When Cu$_{2}$HgPbSSe$_{3}$ (Cm) is calculated with DFT-PBEsol, the calculated band-gap energy is 0.00 eV. We ran HISS on CuTiSn (P6$_{3}$mc) and found that its calculated band-gap energy is 0.00 eV. We ran TPSS on Ti$_{2}$VSi$_{3}$ (Amm2) (-0.8% (100) biaxial strain) and found that its calculated band-gap energy is 0.00 eV. We ran TPSS on RuPdInGa (Pmmm) and found that its calculated band-gap energy is 0.00 eV. We ran DFT-HSE06 on Mg$_{3}$YAu$_{4}$ (P4/mmm) and found that its calculated band-gap energy is 0.00 eV. We ran GW (G0W0@PBE) on La$_{2}$CuAsS$_{5}$ (Ima2) and found that its calculated band-gap energy is 2.25 eV. We ran DFT-HSE06 on wurtzite CdTe (P63mc) (+3% biaxial strain in the (11-20) plane, other dimensions held) and found that its calculated band-gap energy is 1.25 eV. In experiments on CdTe (wurtzite, P63mc), the band gap is 1.53 eV (nanostructure, micro-photoluminescence). We ran mBJ on Cs$_{2}$TlVSe$_{4}$ (I$\bar{4}$2m) and found that its calculated band-gap energy is 1.91 eV.